| compound | symmetry | case | method | remark | result | experiment |
|---|---|---|---|---|---|---|
| RaRhCuH6 | P6_3/m, #176 | - | r²SCAN | - | net magnetization 0.00 μB/atom | - |
| CuRh4Te3 | Pbam, #55 | - | a learned potential, on a structure that the potential relaxed and DFT didn't | - | MLIP-relaxed volume (no DFT relaxation) 16.98 Å3/atom; MLIP formation energy (MLIP-relaxed structure, no DFT relaxation) -0.098 eV/atom; MLIP energy above competing phases (MLIP-relaxed structure, no DFT relaxation) 203 meV/atom | - |
| Ca4HfAs4 | Cmc2_1, #36 | - | r²SCAN | - | net magnetization 0.00 μB/atom | - |
| Sn2WO7 | P2_1, #4 | - | r²SCAN+rVV10 | - | net magnetization 0.00 μB/atom | - |
| Li2NiGeO4 | Imma, #74 | - | r²SCAN+U | - | bulk elastic modulus 151 GPa | - |
| Co2FeSi | Fm-3m | - | r²SCAN | - | maximum local magnetic moment 3.10 Bohr magnetons; μ_0M_s 1.59 T; abs((N_↑ − N_↓)/(N_↑ + N_↓)) at E_F 70 % | ordered moment 2.6 μB (L2_1 full Heusler, for Fe, 300 K, XMCD at L2), saturation magnetisation 1.508 T (L21) |
| ScWP | Pnma, #62 | - | r²SCAN | - | atomic volume 15.8 Å3/atom | - |
| MoFeSi | Pnma, #62 | - | r²SCAN | - | density ρ 7.63 g cm⁻³; E_compound − E_competing phases 31 meV/atom; cohesive energy per atom 5.29 eV/atom; total density of states (TDOS) at E_F 0.52 per eV per atom | - |
| MgVO3 | Imma, #74 | - | r²SCAN+U | the magnetic order is undecided | maximum local magnetic moment 0.74 Bohr magnetons; μ_0M_s 0.21 T; FM stabilisation energy against the most favourable competing order 0.0 meV per magnetic atom | - |
| Y3Rh2Sb3 | I4/mmm, #139 | - | r²SCAN | - | elastic shear modulus 40 GPa; E 102 GPa | - |
| CoZnPF | Pnma, #62 | - | r²SCAN+rVV10 | the magnetic order is undecided | net magnetization 0.00 μB/atom | - |
| HfN | P6_3/mmc, #194 | along: 0 0 1 | r²SCAN | - | ideal strength under tension parallel to c 69.9 GPa; tensile strain at maximum stress 26 % | - |
| ZnMnO2 | P3m1 | - | r²SCAN+U | - | net magnetization 0.00 μB/atom | - |
| Ta3Be12C10 | P4/mmm, #123 | - | r²SCAN | - | density ρ 6.49 g cm⁻³; E_compound − E_competing phases 198 meV/atom; cohesive energy per atom 6.00 eV/atom; total density of states (TDOS) at E_F 0.08 per eV per atom | - |
| Rh2FeIn | Fm-3m | - | r²SCAN | - | net magnetization 1.13 μB/atom | - |
| ZnWO3 | Fddd, #70 | - | r²SCAN+U | - | atomic volume 11.8 Å3/atom | - |